Calculated properties

With DFT (PBEsol), we obtain for Cs2Li2SeTe in P4mm a B0 of 19 GPa. Calculations on ZnTa5 in P-62m with DFT (r2SCAN) yield a lowest zone-center optical phonon frequency (negative if imaginary) of -65.58 1/cm. Calculations on AlZr2Y in P4/mmm with hybrid DFT (HSE06) yield a lowest zone-center optical phonon frequency (negative if imaginary) of 118.8 1/cm. Calculations on Ni4Mn3Co in P4/mmm with DFT (PBEsol) (remark: not the ground state) yield a magnetization M of 1.0 μB per atom. With HISS, we obtain for Pb5Se4Te in C2/m a calculated band gap Eg of 1.0 eV. Calculations on TaS2 in R-3m (-0.8% biaxial strain parallel to (0001)) with r2SCAN+D3(BJ) (remark: without LO-TO splitting) yield a highest Γ-point phonon frequency of 387 1/cm. As measured, unstrained TaS2 (2H, P63/mmc) has a highest zone-centre phonon of 404 cm⁻¹ (single crystal, 300 K, Raman spectroscopy). Calculations on AlRu3Nb2 in Cmmm with OFR2 yield a volume of 15 Å³/atom. Calculations on In2Ga2As3Sb in P3m1 (at 1 GPa) with GFN1-xTB (tight binding) yield a volume of 26 Å³/atom. With LAK, we obtain for Pt3Au5 in R-3m a volume of 18 Å³/atom. With BEEF-vdW, we obtain for In2Co in P4/mmm (remark: without LO-TO splitting) a highest Γ-point phonon frequency of 212 1/cm. With DFT (r2SCAN), we obtain for FeLaSr2O6 in Fm-3m (at the lattice parameters of Ba2LaFeO6) (remark: without LO-TO splitting) a highest Γ-point phonon frequency of 710 1/cm. With DFT (PBEsol), we obtain for ZnBeSe2 in I-42d a static relative permittivity of 9. With DFT (r2SCAN), we obtain for ZnMgSi2Sb3P in P1 a volume of 26 Å³/atom. With PET-MAD-S 1.6 (machine-learned potential), we obtain for InAl5P3Bi3 in P3m1 a B0 of 56 GPa. Calculations on CdMg3O4 in Pmmm (under uniaxial strain of -0.75% in the [100] direction) with DFT (LDA) yield an average ε∞ of 3.864 and a direction-averaged n(0) of 1.966. Calculations on Cu3PdHg2 in P-3m1 with rSCAN (remark: doubtful: it includes the strain energy of another functional's geometry) yield an E_mix (ref. PdCu and HgCu, both Pm-3m) of -40.48 meV atom⁻¹. Calculations on HgTi in Pmma (at the lattice parameters of TiAu) with DFT (PBEsol) (remark: without LO-TO splitting) yield a highest Γ-point phonon frequency of 269 1/cm. With mBEEF, we obtain for B5N3PAs in Imm2 (+1.5% biaxial strain parallel to (100)) a calculated smallest direct gap of 0.821 eV. Calculations on Al2GaN3 in I-4m2 with hybrid DFT (HSE06) yield a calculated band gap Eg of 4.5 eV. As measured, Al2GaN3 (alloy, P63mc) has a band gap of 4.87 eV (film, optical transmittance and reflectance). Calculations on NiRh2LiC in P4/mmm (at the lattice parameters of MgRh2NiC) with DFT (PBEsol) yield a magnetization M of 0.0 μB per atom. Calculations on NbGa3 in I4/mmm with HSEsol (remark: without LO-TO splitting) yield a highest Γ-point phonon frequency of 258 1/cm. With PET-OMAD-S (machine-learned potential), we obtain for Y4Lu in I4/m a B0 of 39 GPa. With hybrid DFT (HSE06), we obtain for CuMn in P4/mmm (at the lattice parameters of MnPd) a calculated band gap Eg of 0.0 eV. With DFT (r2SCAN), we obtain for NbRb2F4 in I4/mmm a formation energy per atom of -2.5 eV atom⁻¹.